Q: What does PBE give for Cd4Hg3SeTe6 (R3m)?
A: The computed band gap E_g is 0.0 eV.

Task: estimate the HSEsol result for AlInO3 (#155) (on the lattice of InGaO3).
Answer: computed band gap E_g 3.3 eV

Q: What does HSE06@PBE give for Zn2Cd4S3Se3 (#156) (+1.5% biaxial strain in the (0001) plane)?
A: The computed band gap E_g is 1.5 eV.

Task: estimate the vdW-DF-cx result for SnPbO3 (#127).
Answer: computed band gap E_g 1.3 eV
Measurements on SnPbO3 (Fd-3m) find a band gap of 2.8 eV (powder, UV-vis diffuse reflectance).

Task: estimate the PBE result for LiAuSe (#123).
Answer: computed band gap E_g 0.0 eV

Q: What does PBE0@PBE give for Bi2CaO4 (#74)?
A: The computed band gap E_g is 3.2 eV.

Task: estimate the PW91 result for K2SbNbO6 (#123) (-2.4% biaxial strain in the (001) plane).
Answer: computed band gap E_g 0.8 eV

Q: What does SCAN give for MoZrN2 (#187) (+0.5% uniaxial strain along [1-100])?
A: The computed band gap E_g is 0.0 eV.